[r2SCAN meta-GGA] cubic ZrCaF6 [Fm-3m]: compression modulus = 61 GPa; vs experiment: bulk modulus = 37 GPa (300 K)
[r2SCAN meta-GGA] ZrSi2N4 [P6122]: ρ_calc = 4.25 g/cm^3, signed distance to the hull of all other phases (positive above) = 185 meV per atom, cohesion energy = 6.15 eV/atom
[HSE06 hybrid DFT] NbLaS3 [Pnma]: calculated electronic band gap = 0.38 eV
[r2SCAN meta-GGA] Al17BeFe9 [I4mm]: ΔE_f = -0.22 eV/atom
[r2SCAN meta-GGA] V2Mo5N8 [P31m]: compression modulus = 331 GPa
[r2SCAN+U] VFeHgO4 [F-43m]: atomic volume = 20.0 A^3/atom
[r2SCAN+rVV10] BrF5 [Cmc21]: ρ_calc = 3.39 g/cm^3, signed distance to the hull of all other phases (positive above) = 6 meV per atom, cohesion energy = 2.02 eV/atom; vs experiment: density = 3.09 g/cm³ (212 K)
[r2SCAN meta-GGA] PdNi3Cr3 [Cmcm]: atomic volume = 12.3 A^3/atom
[r2SCAN meta-GGA] Co2Cu3Se4 [P-42m]: shear modulus G = 27 GPa, E = 71 GPa
[DFT (PBEsol)] Ga4Pt2Sc [R-3m]: magnetic moment = 0.00 μB per atom
[r2SCAN+U] SnMnO4 [I41md]: magnetic moment = 0.00 μB per atom
[HSEsol] SnLi4Te4 [Pnma]: ΔE_f = -0.83 eV/atom